As measured, Cs2LiInCl6 (R-3m) has a volume of 28.02 Å³/atom (diffraction).
Task: estimate the vdW-DF-cx result for Cs2LiInCl6 (P-3m1).
Answer: V/N 28.1 Å³/atom

Q: What does MS-B86bl give for NbW (Cmmm)?
A: The V/N is 16.6 Å³/atom.

In the lab, unstrained CdSe (P63mc) shows a volume of 28.05 Å³/atom (diffraction).
Q: What does DFT (r2SCAN) give for wurtzite cadmium(II) selenide (No. 186) (-0.5% isotropic strain within the (11-20) plane)?
A: The V/N is 28.8 Å³/atom.

Q: What does GFN1-xTB (tight binding) give for trigonal TiPtS<sub>2</sub>Se<sub>2</sub> (No. 164) (external pressure of 6 GPa) (remark: doubtful: it relaxed to a cell whose proportions differ from the given one's by over 8%)?
A: The V/N is 16.5 Å³/atom.

When AgAlSe2 (I-42d) is measured, the volume is 23.83 Å³/atom (diffraction).
Task: estimate the DFT (r2SCAN) result for chalcopyrite silver aluminum diselenide (No. 122).
Answer: V/N 24.6 Å³/atom

Q: What does optPBE-vdW give for La4S2TeSeH4 (C2/m)?
A: The V/N is 20.0 Å³/atom.

Q: What does PET-OMAD-S (machine-learned potential) give for ZnO (P63mc)?
A: The V/N is 11.8 Å³/atom.

Task: estimate the r2SCAN+rVV10 result for Zr2Nb2CN3 (P4mm).
Answer: V/N 11.5 Å³/atom

Task: estimate the MS0 result for trigonal Pt<sub>3</sub>Ag<sub>2</sub> (No. 164).
Answer: V/N 15.4 Å³/atom

In the lab, unstrained Nb3Ge (Pm-3n) shows a volume of 17.25 Å³/atom (diffraction).
Task: estimate the SevenNet-l3i5 (machine-learned potential) result for A15 triniobium germanide (under uniaxial strain of -1.5% in the [110] direction).
Answer: V/N 17.3 Å³/atom

Q: What does hybrid DFT (HSE06) give for tetragonal CoNiGa<sub>2</sub> (No. 123)?
A: The V/N is 12.2 Å³/atom.

Task: estimate the optPBE-vdW result for rhombohedral Ge<sub>3</sub>Si<sub>5</sub> (No. 160).
Answer: V/N 21.7 Å³/atom

Q: What does r2SCAN+SOC give for rhombohedral BaCuAs<sub>2</sub> (No. 166)?
A: The V/N is 23.8 Å³/atom.

Task: estimate the r2SCAN+SOC result for trigonal Zr<sub>2</sub>N (No. 164).
Answer: V/N 16.4 Å³/atom

Task: estimate the r2SCAN+rVV10 result for monoclinic W<sub>4</sub>Se<sub>3</sub>STe<sub>4</sub> (No. 6).
Answer: V/N 22.9 Å³/atom

Task: estimate the DFT (r2SCAN) result for GaPbIO6 (P312).
Answer: V/N 13.9 Å³/atom